When CuMg2I5 [Cmcm] is calculated with HSE06, the calculated E<sub>g</sub> is 3.57 eV. When rhombohedral KCu<sub>4</sub>As<sub>2</sub> [R-3m, no. 166] is calculated with PBEsol, the degree of current spin polarization (negative when minority-spin dominated) is 0.0 % and the range of the plasma energy ħω_p over all directions (highest minus lowest) is 4.43 eV. We ran HSE06 on tetragonal YSF and found that its calculated min. direct gap is 2.28 eV. When tetragonal LiCu<sub>2</sub>P<sub>2</sub> [I4/mmm, no. 139] is calculated with r²SCAN+rVV10, the degree of current spin polarization (negative when minority-spin dominated) is 0.0 %. We ran optB86b-vdW on hexagonal BN [P-6m2, no. 187] and found that its volume is 8.9 A^3/atom. Measurements on BN (F-43m) find a volume of 5.91 Å³/atom (diffraction). We ran r²SCAN+D4 on cubic AlAsCl<sub>8</sub> [F-43m, no. 216] and found that its volume is 29.1 A^3/atom. We ran r2SCAN on orthorhombic Tl<sub>2</sub>MoO<sub>4</sub> [Fddd, no. 70] and found that its net spin moment is 0.00 μB/atom. We ran a model fitted to full electron-phonon transport (PBEsol, on bands fitted to HSE06's) on monoclinic Li<sub>3</sub>Zn<sub>2</sub>SbO<sub>6</sub> [C2/m, no. 12] (carriers: electrons) and found that its highest direction-averaged electron power factor (PF), modelled by a fit to full matrix elements is 3.0 μW/(cm K²). When triclinic BaCdP<sub>2</sub>O<sub>7</sub> [P-1, no. 2] is calculated with r²SCAN+rVV10, the ΔE<sub>f</sub> is -2.64 eV atom⁻¹. When orthorhombic Cu<sub>3</sub>AsS<sub>4</sub> is calculated with r2SCAN, the electron effective mass is 0.19 m_0. When cubic TiFeRu<sub>2</sub> [Fm-3m, no. 225] is calculated with r2SCAN (remark: the magnetic order is undecided), the net spin moment is 1.03 μB/atom. We ran HSE06 on BaHgCl2F [I4/mmm] and found that its calculated min. direct gap is 3.39 eV. We ran r2SCAN on cubic Zr<sub>3</sub>Sb [Pm-3n, no. 223] and found that its ΔE<sub>f</sub> is -0.48 eV atom⁻¹. When Li2SrGeO4 [I-42m] is calculated with r2SCAN (remark: without LO-TO splitting), the top zone-centre optical mode is 727 cm^-1. We ran strained cells' levels (r²SCAN, without spin-orbit coupling) on Ge2TeSe [R3m] (temperature: 600, bands: hse06, carriers: holes, doping: 19) and found that its valence-band deformation potential is 3.9 eV. We ran HSE06 on Ga9As7S2Cl2 [Pmn21] and found that its calculated E<sub>g</sub> is 1.39 eV.